First-principles data

| compound | symmetry | case | lab value | functional | result |
|---|---|---|---|---|---|
| Cs2Zn2BiP | P-6m2 | - | - | SevenNet-0 (machine-learned potential) | cell volume per atom 35 Å3/atom |
| tetragonal Nb2Si3C5 | I-4m2, no. 119 | biaxially strained by -2.4% in the (001) plane | - | SevenNet-l3i5 (machine-learned potential) | cell volume per atom 12 Å3/atom |
| rhombohedral La2NiAlO6 | R-3, no. 148 | spins antiparallel between neighbouring (10-10) planes | - | HISS | highest spin magnetic moment among all atomic sites 0.916 μ_B |
| NbW3Se7Te | P3m1 | - | - | r²SCAN+D3(BJ) | density ρ 8.546 g/cm^3; mean nearest-neighbor separation 2.562 angstrom; unit-cell edge length a 3.356 angstrom; unit-cell parameter c 26.39 angstrom; average Nb-site bond length (6 nearest neighbors) 2.663 angstrom |
| CaSr2RhO5 | Immm | - | - | DFT-r2SCAN | computed band gap 0.0 eV |
| rhombohedral Mg4NiPd2Ag | R-3m, no. 166 | - | - | PET-OMat-S (machine-learned potential) | formation energy per atom -0.4 eV per atom |
| monoclinic BaBiO3 | C2/m, no. 12 | - | volume = 16.42 Å³/atom (diffraction) | vdW-DF2 | cell volume per atom 18 Å3/atom |
| tetragonal Sc4HfCd5 | P4/mmm, no. 123 | - | - | WC | D(E) averaged from about 0.2 eV below to about 0.2 eV above E_F 1.072 states/eV per atom |
| ZrTaRu2 | P4/mmm | +2.4% uniaxial strain along [100], other dimensions held | - | r²SCAN+D3(BJ)-ATM | D(E) averaged from about 0.2 eV below to about 0.2 eV above E_F 0.861 states/eV per atom; average electron speed at the Fermi level 3.280 10⁵ m/s; E(ε) − E(0) 11.01 meV per atom; σ_uniaxial (tensile > 0) 8.337 GPa |
| tetragonal FeGa4Al | I4/mcm, no. 140 | +3% uniaxial deformation along [110] | - | PBEsol+DMFT | maximum dynamically screened moment of a d shell in the paramagnetic state 0.512 μ_B; largest instantaneous d-shell moment m_inst 1.732 μ_B; quasi-particle mass in units of the bare band mass 1.405 |
| tetragonal In6AlN7 | I4/mmm, no. 139 | - | - | DFT-r2SCAN | effective mass of electrons 0.12 m_e |
| M'-LuTaO4 | P2/c | +1% biaxial strain in the (100) plane | - | DFT-HSE06 | computed band gap 5.7 eV |
| orthorhombic Hf2BiSb3 | Fmm2, no. 42 | - | - | HSEsol | D(E) averaged from about 0.2 eV below to about 0.2 eV above E_F 0.154 states/eV per atom |
| tetragonal Cr3Pt5 | P4/mmm, no. 123 | same cell size and shape as V3Pt5 | - | DFT (LDA) | D(E) averaged from about 0.2 eV below to about 0.2 eV above E_F 1.183 states/eV per atom; spin polarization near the Fermi level 5.07 %; highest spin magnetic moment among all atomic sites 0.320 μ_B |
| hexagonal LaIn2 | P6/mmm, no. 191 | - | - | SCAN+rVV10 | cell volume per atom 28 Å3/atom |
| tetragonal Ta4Os | I4/m, no. 87 | - | - | PET-OMat-S (machine-learned potential) | elastic tensor component C44 89.93 GPa; Poisson's ratio ν_H in the Hill approximation 0.338; polycrystalline longitudinal elastic wave velocity v_l 4.398 km s⁻¹; polycrystalline shear wave velocity 2.176 km s⁻¹; Debye characteristic temperature from elastic data 281.0 K |
| triclinic Na3BrI2 | P1, no. 1 | ordered, space group Cm, 56% unlike pairs | - | DFT-PBEsol | cell volume per atom 40 Å3/atom |
| tetragonal HfPd2Cu | P4/mmm, no. 123 | - | - | TPSS | D(E) averaged from about 0.2 eV below to about 0.2 eV above E_F 0.315 states/eV per atom; average electron speed at the Fermi level 6.210 10⁵ m/s |
| monoclinic Pd2PtHg2O8 | C2/m, no. 12 | - | - | HSE12 | energy at which optical absorption first reaches 10 per micrometre 3.048 eV; reflectivity R(λ = 589 nm) 23.19 %; refractive index at a wavelength of 589 nm 2.858; Im(ñ) at 589 nm 0.000; refractive index at a wavelength of 193 nm 2.241; Im(ñ) at 193 nm 2.131 |
| monoclinic Cd3Be2STe4 | Cm, no. 8 | - | - | DFT-HSE06 | cell volume per atom 28 Å3/atom |
| GaB4As3PSb | P1 | at 3 GPa | - | DFT-HSE06 | computed minimum direct band gap 2.363 eV; hole eff. mass (directional harmonic avg.) 0.235 m_e |
| trigonal CaBi2O6 | P-31m, no. 162 | biaxially strained by -1% in the (10-10) plane | - | DFT-HSE06 | unit-cell parameter c 4.995 angstrom; density ρ 7.013 g/cm^3; mean nearest-neighbor separation 2.124 angstrom; shortest center-to-vertex distance in the Bi coordination polyhedron 2.087 angstrom; longest Bi–neighbour distance in the first coordination sphere 2.100 angstrom; strain component in the direction normal to (10-10) 0.780 % |
| monoclinic GaAl2BN4 | P2/m, no. 10 | - | - | SCAN | hole eff. mass (directional harmonic avg.) 0.623 m_e |
| orthorhombic Cs2CdSnTeSe3 | Cmm2, no. 35 | - | - | DFT-PBEsol | effective mass of electrons 0.78 m_e |